DFT results

crystal  space group  system  method  remark  result  observed
intermetallic Zr2InSn  P4/mmm  neutral tin vacancy (VSn), 32-atom cell, μ_i = μ_i(pure element)  LDA  doubtful: it includes the strain energy of another functional's geometry  ΔE_f 2.94 eV  -
SrAc2S2H4  I4/mmm  (100) surface, 6.2 Å film  PBEsol  -  γ_surf 1.02 J/m²  -
intermetallic Ba3Au4Cu2(0 1 0)  C2/m  film thickness 6.9 Å  r2SCAN  -  mean nearest-neighbor separation 2.793 Å; slab thickness between the outermost nuclei 4.543 Å; min. internuclear distance 2.518 Å  -
magnesium lanthanum indium silicide Mg2LaInSi  I4mm  lead at the magnesium position (PbMg), 1 out of 10  vdW-DF-cx  -  near-Fermi-level density of states (DOS, window half-width ≈ 0.4 eV) 0.490 states/eV per atom  -
strontium niobium oxide SrNb2O6  P-31m  -  LDA  -  calculated band gap E_g 3.84 eV  SrNb2O6 (P21/c): band gap 4.18 eV (powder, UV-vis diffuse reflectance absorption edge)
hafnium cobalt nitride Hf2CoN2  I4/mmm  -  PET-OMat-S (machine-learned potential)  -  elastic stiffness constant C44 108.5 GPa; ν_H 0.252; longitudinal acoustic velocity (polycrystalline average) 5.818 km/s; isotropic aggregate V_S 3.352 km/s; Debye temperature (elastic) 488.0 K  -
intermetallic LaTa2Fe3(1 1 0)  P4/mmm  film thickness 8.6 Å  AM05  doubtful: it includes the strain energy of another functional's geometry  γ_surf 2.21 J/m²  -
Cd4Zn2SeS3Te2  Cm  -  MACE-MPA-0 (machine-learned potential)  -  mean atomic volume 28.2 Å³ per atom  -
AsNbO4  P-1  neutral Nb interstitial, 36-atom cell  rVV10  -  net spin magnetization integrated over the cell 1 Bohr magnetons; maximum atom-resolved spin moment 0.472 Bohr magnetons  -
CdSiN2(0 1 0)  Pna21  film thickness 13.3 Å  LDA  -  calculated band gap E_g 1.60 eV  -
In2Al  C2/c  Ge substituting for Al, 1 in 8  r2SCAN  -  a-axis lattice constant 9.052 Å; b-axis length 7.038 Å; lattice constant c 5.691 Å; ⟨d⟩ from the doped site to its 10 NNs 3.004 Å; relative variation of the volume per atom 0.602 %  -
intermetallic Zn2In3  P4/mbm  -  vdW-DF3-opt2  -  near-Fermi-level density of states (DOS, window half-width ≈ 0.2 eV) 0.413 states/eV per atom  -
intermetallic Fe4Ni5(0 1 0)  Immm  film thickness 8.8 Å  MACE-MPA-0 (machine-learned potential)  doubtful: a label or description may not fit the structure that was computed  γ_surf 2.92 J/m²  -
ordered Ba2.5Sr2.5Mg  C2/m  scandium at the strontium position (ScSr) (13-fold site), 1 out of 15  r²SCAN+rVV10+SOC  doubtful: it includes the strain energy of another functional's geometry  energy of substitution 1.20 eV  -
ordered BeGe0.5Si0.5As1.5P0.5  P1  -  MACE-MPA-0+D3(BJ) (machine-learned potential)  -  mean atomic volume 18.4 Å³ per atom  -
B2 RuAl  -  yttrium at the ruthenium position (YRu), 1 out of 16  r2SCAN  -  near-Fermi-level density of states (DOS, window half-width ≈ 0.4 eV) 0.714 states/eV per atom  -
PtSSe  P-3m1  nanosheet, layer count 2  optB88-vdW  -  EA 5.04 eV  -
intermetallic ScCu2Zn10  P-1  neutral boron in an interstitial position (B_i), supercell of 26 atoms  r2SCAN  -  near-Fermi-level density of states (DOS, window half-width ≈ 0.4 eV) 0.236 states/eV per atom  -
intermetallic ScNi2Pt2Au  Imm2  -  r2SCAN  doubtful: the cell and its end members may not have kept one structure  mixing enthalpy with respect to F-43m ScNi4Au and F-43m ScPt4Au -73.72 meV atom⁻¹  -
uranium bismuth telluride UBiTe  P4/nmm  (1 0 0) surface, film thickness 8.7 Å  vdW-DF2  -  near-Fermi-level density of states (DOS, window half-width ≈ 0.2 eV) 1.201 states/eV per atom; spin polarization near E_F 67.09 %; maximum atom-resolved spin moment 2.589 Bohr magnetons  -
Sn3Sb2As  I4/mmm  (100) surface, 8.5 Å film  HSE12  -  WF 4.98 eV  -
MgRh2Si  Fm-3m  -  PBEsol  -  enthalpy of formation -0.78 eV/atom  -
Ti2GeO6(0 0 1)  P42/mnm  film thickness 8.8 Å  PBEsol  -  calculated band gap E_g 1.52 eV  -
BaHOBr(0 1 0)  Pnma  film thickness 8.6 Å  PBEsol  -  EA 2.07 eV  -
intermetallic Co2AgAl(11-20)  P3m1  film thickness 6.7 Å  r2SCAN  -  WF 4.28 eV  -
intermetallic V5Ru2  C2/m  -  PET-OMAD-S (machine-learned potential)  -  Voigt–Reuss–Hill shear modulus 92.33 GPa; VRH Young's modulus 243.4 GPa; ν_H 0.318; longitudinal acoustic velocity (polycrystalline average) 6.428 km/s; isotropic aggregate V_S 3.319 km/s; Debye temperature (elastic) 471.4 K  -
BaZrSiO5  C2/c  neutral Ba-on-Zr antisite, 32-atom cell  r2SCAN  -  average outward breathing displacement of the defect's nearest neighbours 0.331 Å; maximum atomic displacement in the host lattice 1.204 Å  -
magnesium hafnium nitride MgHfN2  I41/amd  -  HSE06  -  calculated largest energy gap near the Fermi level 1.802 eV; calculated E_LUMO − E_HOMO 1.802 eV  -
HfVS2Te2  P2/m  arsenic at the tellurium position (As_Te), 1 out of 8  r²SCAN+D3(BJ)  -  a-axis lattice constant 6.253 Å; b-axis length 3.548 Å; lattice constant c 6.426 Å; ⟨d⟩ from the doped site to its 3 NNs 2.581 Å; relative variation of the volume per atom -1.673 %  -
Na2HOBr(0 1 0)  P21/m  film thickness 5.6 Å  HSE06  -  ionization potential 6.09 eV  -
NbSe2Cl2  P-1  nanosheet, layer count 2  HSE06+D3  -  calculated band gap E_g 2.07 eV  -
Ca4Cu3AgTe4F4  I-42m  -  LAK  doubtful: it includes the strain energy of another functional's geometry  enthalpy of formation -2.03 eV/atom  -